First-principles data

Within LDA, Au$_{2}$Al (P6$_{3}$/mmc, hexagonal) is found to have a V/N of 16.0 Å3/atom. Rb$_{2}$Na$_{2}$Li$_{2}$SbP (Pm, monoclinic) was studied in PBEsol, where its V/N equals 31.3 Å3/atom. Sn$_{3}$Zn$_{3}$Se$_{5}$Te (P4mm, tetragonal) was studied in PET-OMAD-S (machine-learned potential), where its V/N equals 23.3 Å3/atom. Within PET-MAD-S 1.6 (machine-learned potential), Nb$_{4}$GaC$_{2}$ (R$\bar{3}$m, rhombohedral) (+1% uniaxial strain along [11-20]) is found to have a V/N of 14.5 Å3/atom. C$_{51}$H$_{33}$Cl$_{3}$O$_{4}$S$_{4}$ (P1, triclinic) was studied in r²SCAN+D3(BJ) (remark: doubtful: the cell isn't fully relaxed), where its V/N equals 10.6 Å3/atom. Experiment gives C51H33Cl3O4S4 (P1) a volume of 11.00 Å³/atom (150 K, diffraction). Within BLYP, AgAuCdSiS$_{4}$ (I$\bar{4}$, tetragonal) is found to have a V/N of 24.5 Å3/atom. CsLiZnS$_{2}$ (I$\bar{4}$m2, tetragonal) was studied in PBEsol, where its V/N equals 22.3 Å3/atom. Pb3SnSe3Te (Amm2) (-2% biaxial strain in the (001) plane) was studied in r2SCAN, where its V/N equals 29.5 Å3/atom. C$_{2}$Br$_{3}$N (P2$_{1}$/c, monoclinic) (at 1.5 GPa) was studied in r²SCAN+rVV10+SOC, where its V/N equals 22.6 Å3/atom. Within LDA, Ca2Ni4AgSb3 (P-4m2) is found to have a V/N of 18.1 Å3/atom. SnO2 (P6222) was studied in PET-OMat-S (machine-learned potential), where its V/N equals 23.1 Å3/atom. In experiments on SnO2 (P42/mnm), the volume is 11.92 Å³/atom (diffraction). C$_{6}$H$_{14}$Cl$_{2}$N$_{2}$O$_{2}$Zn (P$\bar{1}$, triclinic) (at 6 GPa) was studied in PET-OMat-S+D3(BJ) (machine-learned potential), where its V/N equals 8.3 Å3/atom. Experiment gives C6H14Cl2N2O2Zn (P-1) at ambient pressure a volume of 11.14 Å³/atom (150 K, diffraction). La$_{2}$Ni$_{2}$O$_{5}$ (C2/c, monoclinic) (at 6 GPa) was studied in r2SCAN, where its V/N equals 12.1 Å3/atom. YTeF (P63/mmc) was studied in HSE06, where its V/N equals 24.5 Å3/atom. Cs2PtI6 (Fm-3m) was studied in optB88-vdW, where its V/N equals 39.4 Å3/atom. When it is measured, the volume is 38.59 Å³/atom (diffraction). AgCu (P4/mmm, tetragonal) (-1.5% uniaxial strain along [110]) was studied in PBEsol, where its V/N equals 14.0 Å3/atom.